Crystal; Space group; Case; observed; Theory; Remark; Result
Ba3NiO4; R-3; -; -; r2SCAN+U; -; V/N 18.5 Å³/atom
fcc In; -; -; -; r²SCAN; -; magnetic moment 0.00 μB/atom
AgCuIn2S2Te2; C2; -; -; the study of doping limits (r2SCAN+rVV10, against HSE06's band edges); -; "n-type pinning energy below the CBM 0.07 eV; p-type doping limit above the VBM -0.05 eV"
As2CuGa3Te2; P-4m2; -; -; HSE06; -; "theoretical E_g (direct) 0.92 eV; theoretical band-gap energy (incl. SOC) 0.74 eV"
BaSn2Bi; Cm; -; -; r²SCAN; -; "equilibrium crystal shape (ECS) elongation 1; particle flatness (Wulff model) 1.159; surface area fraction of the dominant form on the equilibrium crystal shape 26 %; weighted surface energy γ̄ (Wulff shape) 0.39 J m-2; E_form (5 nm NP) -0.401 eV/atom; degree of sphericity of the equilibrium crystal habit 0.94"
MoSe36W17; P-6m2; -; -; HSE06+D3; -; "calculated density 9.86 g/cm³; energy relative to competing phases 0 meV/atom"
CoNi5Ti2; Cmcm; -; -; r²SCAN; -; magnetic moment 0.10 μB/atom
Mg4Se3S; R3m; interstitial Ga; -; a hydrogen-like model (on r2SCAN+rVV10's band mass); a hydrogen-like estimate; donor energy level below the bottom of the conduction band 0.07 eV
M-NbO4Y; -; -; band gap = 4.4 eV (transmittance), optical gap = 4.3 eV (luminescence excitation spectrum); HSE06; -; "theoretical E_g (direct) 5.37 eV; theoretical band-gap energy (incl. SOC) 5.23 eV"
Ni3RuSc4; P4/mmm; -; -; r²SCAN; -; bulk modulus B 124 GPa
AgInSnSe4; I-4; -; -; HSE06+D3; -; magnetic moment 0.00 μB/atom
AgBiCl4; C2/c; -; -; r²SCAN; -; E_form -0.98 eV/atom